crystal & symmetry & system & method & cell volume per atom [Å3/atom] & observed \\
\hline
Ga7AlN5As3 & P3m1 & - & hybrid DFT (HSE06) & 15 & - \\
FePdCu2 & P4mm & uniaxial strain ε = +2% along [100] & MACE-MPA-0 (machine-learned potential) & 13 & - \\
CsCaLaI6 & P312 & - & DFT (PBEsol) & 52 & - \\
Al2BAs3 & P3m1 & uniaxial strain ε = +1% along [0001] & DFT (r2SCAN) & 20 & - \\
Ca2AgAl7 & P-4m2 & - & PET-MAD-S 1.6 (machine-learned potential) & 21 & - \\
Sc3AsS2Se4 & Cm & uniaxial strain ε = +2.25% along [010] & r2SCAN+D3(BJ) & 23 & - \\
WC-type NbN & P-6m2 & at 5 GPa & DFT (r2SCAN) & 11 & NbN (P-6m2) at ambient pressure: volume 10.44 Å³/atom (diffraction) \\
CsAuHgTe2 & Cmme & - & LDA+U & 34 & - \\
RbScO2 & P6_3/mmc & uniaxial strain ε = -1% along [1-100] & DFT (r2SCAN) & 15 & unstrained RbScO2 (P63/mmc): volume 14.63 Å³/atom (diffraction) \\
RhAl3 & Pm-3n & - & DFT (PBEsol) & 14 & - \\
ZnAl2O4 spinel & Fd-3m & -1.5% uniaxial strain along [111] & rigid-ion Morse (force field) & 9 & unstrained ZnAl2O4 (Fd-3m): volume 9.44 Å³/atom (diffraction) \\
W3TiC4 & Cmmm & - & optB86b-vdW & 10 & - \\
Mg2AuAg & Fm-3m & input cell with Fm-3m symmetry & PET-OMAD-S (machine-learned potential) & 17 & - \\
Ca6SeTe3S2 & C2 & - & DFT (PBEsol) & 27 & - \\
Pt3Au2Cu & P-3m1 & uniaxial strain ε = -1% along [1-100] & DFT (r2SCAN) & 15 & - \\
ZnInAlS4 & I-4 & - & DFT (LDA) & 21 & - \\
MgZn2As2 & P-3m1 & - & hybrid DFT (HSE06) & 19 & - \\
Li6YLuAs4 & C2/m & - & hybrid DFT (HSE06) & 17 & - \\
wurtzite ZnTe & P63mc & at 0.5 GPa & MACE-MPA-0 (machine-learned potential) & 30 & ZnTe (P63mc) at ambient pressure: volume 27.59 Å³/atom (diffraction) \\
TaVGe & P-62m & - & r2SCAN+rVV10 & 15 & - \\
Au5Si & P-62m & - & r2SCAN-L & 18 & - \\
La2Cr4SiGe3C2 & I4mm & - & MACE-MPA-0 (machine-learned potential) & 15 & - \\
LiNi2AsP & Cmcm & - & PET-OMat-S (machine-learned potential) & 14 & - \\
La6P2Se3S & C2 & - & hybrid DFT (HSE06) & 27 & - \\
MoTaW4 & Cmmm & - & DFT (r2SCAN) & 16 & - \\
NbMoAs2 & P3m1 & - & DFT (PBEsol) & 16 & - \\
NbSb & P2_13 & - & SevenNet-l3i5 (machine-learned potential) & 20 & - \\
ScAlN2 & Cmmm & - & DFT (PBEsol) & 13 & - \\
HfZrMo2Ge2 & I4mm & - & r2SCAN+SOC & 18 & - \\
Rb2CdGeS4 & I-4 & - & MACE-MPA-0 (machine-learned potential) & 29 & - \\
Zn2BC2 & I4/mmm & - & optB86b-vdW & 11 & - \\
ordered Ta0.5Nb0.5N & Pmma & - & MS-B86bl & 11 & - \\